First-principles data

| formula | symmetry | system | method | cell volume per atom [Å³ per atom] | observed |
|---|---|---|---|---|---|
| monoclinic Bi2Sb2Se3Te3 | Pm | (001) plane strained biaxially by -1.5% | PBE+D3(BJ) | 29.7 | - |
| V6GeSi | Pm-3 | -1% uniaxial strain along [001] | DFT (PBE) | 13.2 | - |
| cubic Hg3Zn | Pm-3m | - | PW91 | 24.0 | - |
| hexagonal ScVPSb | P6_3mc | under an applied pressure of 15 GPa | PW91 | 16.7 | - |
| trigonal InGaAs2 | P3m1 | - | DFT-LDA | 24.9 | - |
| cubic NaSrIn3P4 | P-43m | - | DFT (PBE) | 28.2 | - |
| S | C2/m | - | PET-MAD-S 1.6 (machine-learned potential) | 19.8 | S (Fddd): volume 25.76 Å³/atom (298 K, diffraction) |
| MnP-type NiSi | - | (001) plane strained biaxially by +3% | PET-OMat-S (machine-learned potential) | 12.4 | unstrained NiSi (Pnma): volume 12.15 Å³/atom (diffraction) |